Simulation summary

We ran r²SCAN+SOC on Cu6AlGe (P-6m2) and found that its V/N is 12.2 Å3/atom.
When GaY2Ag (Fm-3m) is calculated with DFT-PBEsol, the V/N is 22.7 Å3/atom.
We ran PET-OMAD-S (machine-learned potential) on KNa2Au3Sb2 (R-3m) and found that its V/N is 25.6 Å3/atom.
We ran GFN1-xTB (tight binding) on B4P3Sb (Amm2) and found that its V/N is 13.1 Å3/atom.
When PdAl (R-3m) is calculated with DFT (r2SCAN), the V/N is 14.2 Å3/atom.
We ran r²SCAN+SOC on InVO4-V (+0.75% (100) biaxial strain) and found that its V/N is 11.1 Å3/atom. In the lab, unstrained InVO4 (Cmcm) shows a volume of 13.53 Å³/atom (diffraction).
We ran PET-MAD-S 1.6+D3(BJ) (machine-learned potential) on BSF (R3m) and found that its V/N is 13.6 Å3/atom.
We ran DFT (r2SCAN) on Nb4B2SnTe (P-6m2) (uniaxially strained by +2.4% along [11-20]) and found that its V/N is 16.9 Å3/atom.
We ran DFT-PBEsol on BaBi2S3O3 (Cm) and found that its V/N is 21.4 Å3/atom.
We ran DFT (r2SCAN) on BaLaS2F (P4/nmm) (+1% (100) biaxial strain) and found that its V/N is 26.5 Å3/atom.
We ran hybrid DFT (HSE06) on NiSn4 (I4/mmm) (+2.4% (001) biaxial strain) and found that its V/N is 24.5 Å3/atom.
When Hf2Zr2O (P-3m1) is calculated with DFT (LDA), the V/N is 17.7 Å3/atom.
We ran HISS on MgLaAg2Hg2 (P-3m1) and found that its V/N is 23.6 Å3/atom.
We ran DFT (LDA) on rhombohedral BaTiO3 (uniaxially strained by +1% along [11-20]) and found that its V/N is 12.4 Å3/atom. When unstrained BaTiO3 (R3m) is measured, the volume is 12.84 Å³/atom (diffraction).
We ran HSEsol on Y2RuPtZn (Imm2) and found that its V/N is 19.6 Å3/atom.
When Li3N (Pm-3m) (uniaxially strained by +1.5% along [001]) is calculated with DFT (r2SCAN), the V/N is 14.7 Å3/atom. In the lab, unstrained Li3N (P6/mmm) shows a volume of 11.36 Å³/atom (diffraction).
When CdMg3TeSSe2 (Amm2) is calculated with DFT (LDA), the V/N is 26.9 Å3/atom.
We ran AM05 on Ag2SiS3 (Cc) (-1% uniaxial strain along [010]) and found that its V/N is 20.9 Å3/atom.
When LiRh2Ge (Fm-3m) is calculated with DFT (r2SCAN), the V/N is 12.6 Å3/atom.
When chalcopyrite AgInSe2 (+1% (110) biaxial strain) is calculated with PET-OMat-S (machine-learned potential), the V/N is 29.3 Å3/atom. Experiment gives unstrained AgInSe2 (I-42d) a volume of 27.00 Å³/atom (diffraction).
We ran hybrid DFT (HSE06) on Li2Ga (Cmcm) (uniaxially strained by +1% along [010]) and found that its V/N is 15.5 Å3/atom. Experiment gives unstrained Li2Ga (Cmcm) a volume of 15.83 Å³/atom (diffraction).
When InTe (Fm-3m) (uniaxially strained by -1% along [111]) is calculated with hybrid DFT (HSE06), the V/N is 30.0 Å3/atom. Experimentally, unstrained InTe (Fm-3m) has a volume of 29.22 Å³/atom (diffraction).
When HfZr2Zn3 (P4/mmm) is calculated with HISS, the V/N is 18.2 Å3/atom.
When AgCu2I4 (P-42m) (-2.4% (001) biaxial strain) is calculated with GFN1-xTB (tight binding), the V/N is 32.6 Å3/atom.
We ran PET-MAD-S 1.6 (machine-learned potential) on KIF2 (P63/mmc) and found that its V/N is 26.1 Å3/atom.
We ran DFT-PBEsol on Cd2HgSe3 (Cc) (-1.5% (001) biaxial strain) and found that its V/N is 27.9 Å3/atom.
When YZrSn (P4/nmm) is calculated with OFR2, the V/N is 25.6 Å3/atom.
When AlP (P42/mnm) (+3% uniaxial strain along [001]) is calculated with DFT-PBEsol, the V/N is 21.6 Å3/atom.
We ran DFT (r2SCAN) on Mg2TiGa (P4/mmm) and found that its V/N is 17.8 Å3/atom.
When InAl4P3As2 (Imm2) is calculated with DFT (r2SCAN), the V/N is 22.4 Å3/atom.
When K4PdPtH4 (Cmmm) is calculated with r²SCAN+SOC, the V/N is 20.5 Å3/atom.
We ran DFT (r2SCAN) on MgP4 (P2_1/c) (under 2.5 GPa) and found that its V/N is 18.9 Å3/atom. Experiment gives MgP4 (P21/c) at ambient pressure a volume of 19.46 Å³/atom (diffraction).